Calculated properties

## cubic K3BiO3 (P213, No. 198)
PET-OMAD-S+D3(BJ) (machine-learned potential) results
average volume per atom: 19.0 Å³/atom

## Sc2InN3 (C2/m)
DFT-PBE results
average volume per atom: 12.1 Å³/atom

## cubic BaTiO3 (Pm-3m), -3.6% uniaxial strain along [110], other dimensions held
TPSS results
CBM effective mass: 0.57 m_0
observed: BaTiO3 (P4mm): electron mass 6.5 m_e (n-type)

## monoclinic Zr2Ta5C7 (C2/m, No. 12)
DFT-r2SCAN results
density of states within about 0.4 eV of the Fermi energy: 0.279 states/eV per atom

## monoclinic Li2CoF5 (C2/c, No. 15)
PBE+U results
a-axis lattice constant: 10.09 angstrom
b-axis length: 5.129 angstrom
unit cell dimension c: 7.154 angstrom
β angle of the conventional unit cell: 112.5 deg

## AuSn2 (I4/mmm), -3.6% biaxial strain in the (001) plane
revPBE results
remark: doubtful: the k-mesh, or the interpolation on it, may be too coarse
density of states within about 0.2 eV of the Fermi energy: 0.359 states/eV per atom
Fermi velocity averaged over the Fermi surface: 9.512 10⁵ m/s

## rhombohedral Cd4SSeTe2 (R3m, No. 160), (0001) biaxial strain, ε = +4.5%
DFT-PBE results
εzz (z normal to the (0001) plane): -3.355 %

## tetragonal BaAl2SnO6 (I-42m, No. 121)
rigid-ion Morse (force field) results
remark: without LO-TO splitting
maximum zone-center phonon frequency (no LO-TO splitting): 816 1/cm

## cubic Cu2O (Pn-3m, No. 224)
WC results
lowest ω_opt(Γ) (< 0 if imaginary): 53.34 1/cm

## tetragonal LaLuY2O6 (I-42m, No. 121)
DFT (LDA) results
calculated Eg^dir: 2.816 eV

## L12 Ni3Si
DFT-PBE results
lowest ω_opt(Γ) (< 0 if imaginary): 195.0 1/cm

## trigonal MgZnSSe (P3m1, No. 156)
DFT-PBE results
average volume per atom: 23.9 Å³/atom

## CdZnO2 (P3m1), +2% biaxial strain in the (0001) plane
DFT-PBEsol results
εzz (z normal to the (0001) plane): -2.036 %

## 2H beta-GaSe, (0001) biaxial strain, ε = +2.4%
GW (G0W0@PBE) results
remark: doubtful: the result may have an error that comes from the set-up or the analysis
calculated Eg^dir: 1.043 eV
observed: unstrained GaSe (P63/mmc): smallest direct gap 1.97 eV (powder, diffuse reflectance)

## β-NiAl, under 4.5 GPa
DFT-PBEsol results
remark: without LO-TO splitting
maximum zone-center phonon frequency (no LO-TO splitting): 319 1/cm

## rhombohedral Y2ScInN4 (R3m, No. 160)
PET-MAD-S 1.6+D3(BJ) (machine-learned potential) results
elastic stiffness constant C44: 95.87 GPa

## tetragonal RuCoInAl (P4mm, No. 99)
MACE-MPA-0 (machine-learned potential) results
bulk modulus K: 143 GPa

## InGaP2 (P4/mmm)
DFT-PBE results
average volume per atom: 20.7 Å³/atom

## monoclinic Na2AgBi3S6 (C2/m, No. 12)
DFT-PBE results
lowest ω_opt(Γ) (< 0 if imaginary): 16.06 1/cm

## PtS2 (P-3m1), +1.6% biaxial strain in the (0001) plane
PBE+D3(BJ) results
a-axis lattice constant: 3.641 angstrom
unit cell dimension c: 4.551 angstrom
calculated density: 8.237 g/cm3
average nearest-neighbour interatomic distance: 2.408 angstrom
distance from platinum to the closest atom in its first coordination shell: 2.408 angstrom
maximum distance from Pt to its first-shell neighbors: 2.408 angstrom
observed: unstrained PtS2 (CdI2 type (C6), P-3m1): a = 3.54, c = 5.02 Å; unstrained PtS2 (P-3m1): density 7.85 g/cm³ (300 K)

## rhombohedral WMoN (R3m, No. 160), under 4.5 GPa
DFT-r2SCAN results
average volume per atom: 11.9 Å³/atom

## trigonal Zr2S3Se (P-3m1, No. 164)
optB88-vdW results
remark: doubtful
density of states within about 0.4 eV of the Fermi energy: 0.246 states/eV per atom

## cubic CaRh2O4 (Fd-3m, No. 227), +3% uniaxial strain parallel to [111]
HSE06@PBE results
calculated Eg^dir: 2.932 eV

## trigonal InGaAl4Sb6 (P3m1, No. 156)
PBE+D3(BJ) results
CBM effective mass: 0.06 m_0

## orthorhombic Mo3VS8 (Pmm2, No. 25), (010) biaxial strain, ε = -0.5%
DFT-r2SCAN results
density of states within about 0.4 eV of the Fermi energy: 0.231 states/eV per atom

## rhombohedral CaAu2ZrSn2 (R3m, No. 160)
SevenNet-l3i5 (machine-learned potential) results
lowest ω_opt(Γ) (< 0 if imaginary): 46.19 1/cm

## orthorhombic SrNiIn4 (Cmcm, No. 63)
DFT-PBE results
a-axis lattice constant: 4.549 angstrom
b-axis length: 17.26 angstrom
unit cell dimension c: 7.398 angstrom

## Sr2TiRuO6 (P4/mmm)
revTPSS results
remark: doubtful: it includes the strain energy of another functional's geometry
formation energy: -2.49 eV/atom

## rhombohedral Mg4MnO5 (R-3m, No. 166), -0.8% uniaxial strain parallel to [0001]
DFT-PBE results
magnetic moment: 0.50 μ_B/atom

## beta-LaSc3B4O12 (R32)
HSEsol results
calculated Eg^dir: 6.534 eV

## monoclinic Sc4InN5 (C2/m, No. 12)
DFT-PBE results
CBM effective mass: 0.42 m_0

## orthorhombic Ag4Bi (Ccce, No. 68), under 0.5 GPa
DFT-r2SCAN results
average volume per atom: 21.3 Å³/atom